DFT results

compound & space group & system & functional & remark & result & observed \\
\hline
tetragonal ZrP$_2$S$_6$ & P4$_2$/m & lead atom occupying a phosphorus lattice site (Pb$_{P}$), substituted fraction x = 1/8 & PBE0 & doubtful & computed widest gap near the Fermi level 2.105 eV & - \\
keatite (silicon(IV) oxide) & P4$_3$2$_1$2 & sulfur atom occupying an oxygen lattice site (S$_{O}$) (site 1 of 3), substituted fraction x = 1/24 & r2SCAN0 & - & computed widest gap near the Fermi level 7.097 eV; computed gap between filled and empty levels 7.097 eV & undoped SiO2 (α-quartz, P3121): band gap = 8.9 eV \\
Cu2In2S3Te & C2 & - & GW (G0W0@HSE06) & - & computed widest gap near the Fermi level 0.775 eV; computed gap between filled and empty levels 0.775 eV & - \\
rhombohedral Ca$_4$N$_2$BrI & R-3m & - & r2SCANh & - & computed widest gap near the Fermi level 3.411 eV; computed gap between filled and empty levels 3.411 eV & - \\
monoclinic Sr$_4$P$_2$ClBr & P2/m & lanthanum atom occupying a strontium lattice site (La$_{Sr}$) (next to 1 Br, 2 Cl and 3 P), substituted fraction x = 1/16 & HSE06 & - & computed widest gap near the Fermi level 1.969 eV; computed gap between filled and empty levels 0.000 eV & - \\
orthorhombic Al$_3$InPAs$_3$ & Pmm2 & - & PBEsol+D3(BJ) & - & computed widest gap near the Fermi level 1.171 eV; computed gap between filled and empty levels 1.171 eV & - \\
monoclinic Ca$_2$GeS$_4$ & P2$_1$ & neutral sulfur monovacancy (V$_{S}$) (site 1 of 4), 28 atoms per supercell & HSE06 & - & computed widest gap near the Fermi level 3.018 eV; computed gap between filled and empty levels 3.018 eV & - \\
rhombohedral V$_2$Ni$_2$SrO$_8$ & R-3 & neutral vanadium monovacancy (v$_{V}$), 52 atoms per supercell & HSE06 & - & computed widest gap near the Fermi level 2.152 eV; computed gap between filled and empty levels 2.152 eV; net spin moment of the cell 3 μB; largest spin moment on one atom 1.746 μB & - \\
AlNbO4 & P2 & P substituting for O (site 4 of 6), 1 in 24 & HSE06 & - & computed widest gap near the Fermi level 2.229 eV; computed gap between filled and empty levels 2.229 eV; net spin moment of the cell 1 μB & - \\
Sc3AuO6 & P-1 & neutral Au-on-Sc antisite (6-fold site), 30-atom cell & HSE06 & - & computed widest gap near the Fermi level 2.745 eV; computed gap between filled and empty levels 2.745 eV & - \\
epsilon-indium(II) selenide & - & rhodium atom occupying a selenium lattice site (Rh$_{Se}$) (site 1 of 2), substituted fraction x = 1/16 & HSE06 & - & computed widest gap near the Fermi level 0.977 eV; computed gap between filled and empty levels 0.000 eV & undoped InSe (P-6m2): band gap = 1.31 eV (4 K, near-band-edge photoluminescence peak) \\
Fr2ThAt6 & Fm-3m & - & HSE06 & - & computed widest gap near the Fermi level 3.559 eV; computed gap between filled and empty levels 3.559 eV & - \\
chalcopyrite copper thiogallate & - & carbon atom occupying a gallium lattice site (C$_{Ga}$), C doping level: 25% & SCAN & - & computed widest gap near the Fermi level 0.528 eV; computed gap between filled and empty levels 0.528 eV & undoped CuGaS2 (chalcopyrite, I-42d): band gap = 2.38 eV (298 K) \\
triclinic Zn$_6$Cd$_3$Se$_3$AsTe$_5$ & P1 & two solute atoms near each other & HSE06 & - & computed widest gap near the Fermi level 1.327 eV; computed gap between filled and empty levels 0.000 eV & - \\
LiNbO3-type zinc tin trioxide & R3c & - & HISS & - & computed widest gap near the Fermi level 4.202 eV; computed gap between filled and empty levels 4.202 eV & band gap = 3.4 eV \\
triclinic VLi$_3$OF$_5$ & P1 & iron atom occupying a vanadium lattice site (Fe$_{V}$), substituted fraction x = 1/4 & DD-RSH-CAM & doubtful & computed widest gap near the Fermi level 7.572 eV & - \\